Calculated properties

PET-OMAD-S (machine-learned potential) run on SnSiC2 [R3m] finished: average volume per atom = 13.1 A^3/atom
SevenNet-l3i5+D3(BJ) (machine-learned potential) run on LaAgOS [P3m1] finished: average volume per atom = 21.6 A^3/atom; vs measured: LaAgOS (P4/nmm): volume = 18.53 Å³/atom (diffraction)
PET-OMat-S (machine-learned potential) run on cubic CsGeI3 [Pm-3m] finished: average volume per atom = 43.5 A^3/atom; vs measured: CsGeI3 (R3m): volume = 42.79 Å³/atom (293 K, diffraction)
SevenNet-0 (machine-learned potential) run on titanium lead tantalum oxide (TiPb2TaO6) [Fm-3m] finished: average volume per atom = 13.2 A^3/atom
EAM (force field) run on TiAl [P-6m2] finished: average volume per atom = 16.6 A^3/atom
DFT (PBEsol) run on Be2RuPt [P4/mmm], at 2 GPa finished: average volume per atom = 10.7 A^3/atom
SevenNet-0 (machine-learned potential) run on LaLuO3 [P3m1], -2.4% biaxial strain in the (0001) plane finished: average volume per atom = 14.4 A^3/atom
DFT (PBEsol) run on 2H-BaMnO3 [P6_3/mmc], in the ferromagnetic phase finished: average volume per atom = 13.5 A^3/atom; vs measured: BaMnO3 (P63/mmc): volume = 13.54 Å³/atom (diffraction)
PW91 run on Mn-Fe compound MnFe3 [Pmm2], +0.8% (010) biaxial strain finished: average volume per atom = 10.4 A^3/atom
DFT (PBEsol) run on B2 TiRu [Pm-3m], under 6 GPa finished: average volume per atom = 13.8 A^3/atom; vs measured: TiRu (Pm-3m) at ambient pressure: volume = 14.47 Å³/atom (diffraction)
DFT (PBE) run on tin mercury selenide (Sn2HgSe3) [P-3m1] finished: average volume per atom = 26.3 A^3/atom
PBE+D3(BJ) run on W3NbS4Te4 [P3m1], -1.2% (0001) biaxial strain finished: average volume per atom = 20.4 A^3/atom
optB88-vdW run on silver indium bromide (AgInBr2) [P-3m1], +3% (0001) biaxial strain finished: average volume per atom = 29.8 A^3/atom
DFT (PBE) run on Pb5C3Ge2 [P3m1] finished: average volume per atom = 24.0 A^3/atom
DFT (PBE) run on NaIn [C2/m] finished: average volume per atom = 27.7 A^3/atom; vs measured: NaIn (Fd-3m): volume = 24.63 Å³/atom (diffraction)
DFT (r2SCAN) run on CdIn4As4S [R3m], +0.5% (10-10) biaxial strain finished: average volume per atom = 28.1 A^3/atom